Task: estimate the GGA-PBE result for Mg3ZnF8 (space group Pmmm).
Answer: electron effective mass m* 0.56 m_0

Q: What does PET-MAD-S 1.6 (machine-learned potential) give for Ga2CS (space group P3m1, trigonal)?
A: The lowest ω_opt(Γ) (< 0 if imaginary) is 107.7 cm-1.

Task: estimate the r²SCAN result for GaAlB2N4 (space group Cm, monoclinic) (ε_biax = -3% in the (100) plane, all other strains zero).
Answer: electron effective mass m* 0.58 m_0

Task: estimate the HSE06@PBE result for KTlTeCl6 (space group P42/mmc).
Answer: calculated Eg^dir 3.314 eV

Q: What does MACE-MPA-0 (machine-learned potential) give for GdNi (space group Cmcm, orthorhombic) (-2.4% axial strain in the [001] direction)?
A: The V/N is 21 Å³/atom.
When unstrained GdNi (Cmcm) is measured, the volume is 20.62 Å³/atom (diffraction).

Task: estimate the WC result for Li2GeMoO6 (space group R-3, rhombohedral) (+4.5% shear, axes [11-20] and [1-100]).
Answer: strain energy per atom 7.203 meV/atom and shear stress τ 5.335 GPa

Q: What does EAM (force field) give for CoPtPdNi (space group Cmmm, orthorhombic) (+1% axial strain in the [001] direction)?
A: The V/N is 13 Å³/atom.

Task: estimate the DFT-LDA result for CdPbSe2 (space group P-6m2, hexagonal).
Answer: DOS within ~0.2 eV of EF 0.274 states/eV per atom

Task: estimate the revPBE result for Ti3VSi2Ge2 (space group Pmmm, orthorhombic) (pressurized to 4 GPa).
Answer: calculated energy band gap 0.0 eV

Task: estimate the GGA-PBEsol result for Ba2GaSbO6 (space group P4/mmm, tetragonal).
Answer: V/N 13 Å³/atom

Task: estimate the Stillinger-Weber (force field) result for CdHgSTe (space group R3m, rhombohedral) (biaxially strained by +3% in the (0001) plane).
Answer: V/N 30 Å³/atom

Q: What does MACE-MPA-0 (machine-learned potential) give for CaInAlO4 (space group R3m)?
A: The formation energy per atom is -2.5 eV per atom.

Q: What does PBE+D3(BJ) give for InBPAs (space group R3m, rhombohedral) (remark: doubtful: the gap is so narrow that the bands may be inverted)?
A: The mh* (harmonic average over directions) is 0.103 m_0.

Task: estimate the PBE+U result for V2Mn2O5F7 (space group C2).
Answer: magnetic moment 0.4 μB/atom

Task: estimate the GGA-PBEsol result for CdZn2SSe2 (space group Cm, monoclinic) (+1% axial strain in the [100] direction).
Answer: strain energy per atom 0.549 meV/atom and uniaxial stress (tension positive) 0.756 GPa

Task: estimate the GGA-PBEsol result for TaMoO4 (space group I41md).
Answer: formation energy per atom -2.4 eV per atom